DFT results

hexagonal ZrRuGa (space group P$\bar{6}$2m, no. 189) | HISS | volume 16.2 Å3/atom
tetragonal TaNb$_2$Si$_2$ (space group P4/mbm, no. 127) | PBEsol | formation energy -0.70 eV per atom
8H-carborundum (space group P6$_3$mc, no. 186), uniaxial ε_[0001] = +3%, ε$_⊥$ = 0 | vdW-DF-cx | calculated E$_{gap}$ 1.63 eV; vs measured: unstrained SiC (8H, P63mc): band gap 2.86 eV (indirect, exciton gap)
rhombohedral magnesium carbodiimide (space group R$\bar{3}$m, no. 166), strained +2.25% in shear between [11$\bar{2}$0] and [1$\bar{1}$00] | QSGW | calculated minimum direct band gap 7.421 eV
tetragonal ScHf$_4$Cu (space group P4/mmm, no. 123) | PBEsol | formation energy -0.04 eV per atom
ScSeCl (space group Pmmn) | AK13 | relative permittivity ε$_r$ (electronic contribution, averaged over directions) 5.216 | long-wavelength refractive index n$_∞$ averaged over polarisation directions 2.284
hexagonal Hf$_5$TiS$_6$ (space group P$\bar{6}$2m, no. 189) | rev-vdW-DF2 (remark: doubtful: it includes the strain energy of another functional's geometry) | formation energy -1.75 eV per atom
Hf2TiNbN4 (space group P3m1) | rev-vdW-DF2 | DOS near E$_F$ (about ±0.2 eV) 0.386 states/eV per atom
orthorhombic Ti$_3$Sn (space group Pmmn, no. 59) | PBEsol | volume 17.4 Å3/atom
Zr3PdCu2Al3 (space group P-62m) | MACE-MPA-0 (machine-learned potential) | second-order elastic constant C$_{44}$ 71.19 GPa | isotropic Poisson ratio (VRH) 0.293 | longitudinal wave speed c$_L$ in a polycrystal 5.393 km/s | shear sound speed (polycrystalline) 2.917 km/s | Debye temperature from elastic wave velocities 375.3 K
tetragonal LaPbO$_2$Br (space group I4mm, no. 107), -1% (001) biaxial strain | r2SCAN | lowest zone-centre optic mode frequency (negative when imaginary) 67.83 1/cm | relative permittivity ε$_r$ (electronic contribution, averaged over directions) 4.499 | long-wavelength refractive index n$_∞$ averaged over polarisation directions 2.121 | Δn (n$_e$ − n$_o$) -0.094
orthorhombic zirconium orthogermanate (space group Cmmm, no. 65) | LDA (remark: without LO-TO splitting) | ω$_{max}$(Γ) 801 1/cm; vs measured: ZrGeO4 (I41/a): highest zone-centre phonon 802 cm⁻¹ (powder, Raman spectroscopy)
cubic Na$_3$AgBr$_3$I (space group Pm$\bar{3}$m, no. 221) | r2SCAN | calculated E$_{gap}$ 2.00 eV
tetragonal Al$_4$PAsSb$_2$ (space group P$\bar{4}$m2, no. 115) | SevenNet-l3i5 (machine-learned potential) | lowest zone-centre optic mode frequency (negative when imaginary) 62.88 1/cm
cubic Ta$_3$Ir (space group Pm$\bar{3}$n, no. 223), with the lattice vectors of Mo$_3$Ir | HSE06 | DOS near E$_F$ (about ±0.2 eV) 0.205 states/eV per atom
SnSSe (space group I212121) | rSCAN | formation energy -0.41 eV per atom
hexagonal BaMg$_3$ (space group P6$_3$/mmc, no. 194), with the lattice vectors of CaMg$_3$ | LDA | calculated E$_{gap}$ 0.00 eV
rhombohedral LuScSe$_2$ (space group R3m, no. 160) | PBEsol | DOS near E$_F$ (about ±0.2 eV) 0.347 states/eV per atom | avg. Fermi velocity v$_F$ 3.193 10⁵ m/s | shear modulus (VRH average) 51.26 GPa | isotropic Young's modulus in the Voigt–Reuss–Hill (VRH) scheme 129.4 GPa | second-order elastic constant C$_{11}$ 145.8 GPa | second-order elastic constant C$_{12}$ 50.28 GPa
Ca2STe (space group P4/mmm) | vdW-DF3-opt1 | volume 27.1 Å3/atom
monoclinic Ba$_2$CdB$_2$O$_6$ (space group C2/m, no. 12) | HSE06 | calculated minimum direct band gap 4.992 eV
double perovskite barium zinc tungstate, +3.6% (110) biaxial strain | PET-OMAD-S (machine-learned potential) | lowest zone-centre optic mode frequency (negative when imaginary) 51.30 1/cm
monoclinic Li$_5$CuO$_4$ (space group C2/m, no. 12), -1.5% (100) biaxial strain | sX-LDA | calculated E$_{gap}$ 2.85 eV
rhombohedral magnesium selenide (space group R3m, no. 160) | r2SCAN | ε(0) 6.7
trigonal Sc$_2$InGaN$_4$ (space group P3m1, no. 156) | mTASK | calculated minimum direct band gap 2.305 eV
cubic Ca$_6$Ge$_2$O (space group Fm$\bar{3}$m, no. 225) | r2SCAN | volume 24.4 Å3/atom
orthorhombic GaAl$_3$PAs$_3$ (space group Amm2, no. 38), -3% (001) biaxial strain | M05-2X | calculated minimum direct band gap 4.146 eV
rhombohedral NiPt$_2$Ag$_3$Bi$_6$ (space group R$\bar{3}$, no. 148) | WC | DOS near E$_F$ (about ±0.4 eV) 0.393 states/eV per atom
cubic trimanganese silicide (space group Pm$\bar{3}$n, no. 223) | LDA | magnetic moment per atom 0.22 μB/atom
rhombohedral InBiSe$_2$ (space group R3m, no. 160) | optB88-vdW | volume 30.7 Å3/atom
tetragonal Co$_2$RhAl (space group P4/mmm, no. 123) | HISS | magnetic moment per atom 1.00 μB/atom
trigonal MgZn$_3$Se$_2$Te$_2$ (space group P3m1, no. 156) | r2SCAN | calculated minimum direct band gap 1.281 eV
tetragonal CdSiN$_2$ (space group I$\bar{4}$2d, no. 122) | LDA | formation energy -0.83 eV per atom